First-principles data

Crystal; Space group; Case; Theory; Remark; Result; measured
ordered GaP₀.₅As₀.₅; P3m1, no. 156; -1% biaxial strain in the (0001) plane; SevenNet-0 (machine-learned potential); -; volume 21.9 Å³/atom; -
MgSn5; P-62m; -; GGA-PBEsol; -; formation energy -0.05 eV/atom; -
AlGa₆YN₈; P4̄2m, no. 111; -; GGA-PBEsol; -; "lowest optical phonon at the zone centre (negative if imaginary) 116.1 cm⁻¹; mean electronic relative permittivity 6.198; mean lattice thermal conductivity at 300 K 35.93 W/(m K); lattice thermal conductivity across the c axis at 300 K 39.85 W/(m K); lattice thermal conductivity along the c axis at 300 K 28.08 W/(m K); mean lattice thermal conductivity at 300 K with a single isotope of each element 37.50 W/(m K)"; -
Zn2SnSiN4; I-4; +2% biaxial strain in the (001) plane; DD-RSH-CAM; -; calculated smallest direct gap 3.319 eV; -
AlCu₂Ba; P6₃/mmc, no. 194; -; r2SCAN+D3(BJ)-ATM; -; formation energy -0.20 eV/atom; -
La2GeCN4F2; C2/m; -; GGA-PBEsol; -; mean electron effective mass 0.82 m_e; -
Ge₃Ga₃Sb₃SeS₂; P31m, no. 157; +2% uniaxial strain along [11-20]; HSE06+D3(BJ); -; volume 25.1 Å³/atom; -
InTe (indium monotelluride); Fm3̄m, no. 225; -1.2% biaxial strain in the (111) plane; r²SCAN; -; volume 29.9 Å³/atom; unstrained InTe (Fm-3m): volume = 29.22 Å³/atom (diffraction)
BaAgSiGe2; I4mm; -; PET-OMat-S (machine-learned potential); -; "shear modulus (Hill average) 27.78 GPa; Young's modulus (Hill average) 71.72 GPa; elastic constant C11 85.02 GPa; elastic constant C12 47.24 GPa; elastic constant C13 40.45 GPa; elastic constant C33 87.83 GPa"; -
Rb₃PSe₄; I4̄3m, no. 217; -; evGW0@PBEsol; -; calculated smallest direct gap 3.959 eV; -
GaIn₄N₂Sb₃; R3m, no. 160; -; TM; -; calculated band gap 0.00 eV; -
Cu₂RhTi; P4/mmm, no. 123; -; HISS; without LO-TO splitting; highest zone-center phonon frequency 248 cm-1; -
Mg2Zn3S4Te; R3m; -; SevenNet-0 (machine-learned potential); -; bulk modulus 56 GPa; -
LiKGeCl₆; F4̄3m, no. 216; -; LDA+SOC; -; lowest optical phonon at the zone centre (negative if imaginary) -185.9 cm⁻¹; -
Ba3SrHf2Se6S2; C2; -; GGA-PBEsol; -; bulk modulus 32 GPa; -
CuAgSn; P4/nmm; on the lattice of CuInSn; GGA-PBEsol; -; "resistivity from phonons at 300 K (in the basal plane) 11.77 μΩ cm; resistivity from phonons at 300 K (along c) 20.30 μΩ cm; electron-phonon coupling constant λ 0.701; electrons' mean free path at 300 K 7.226 nm"; -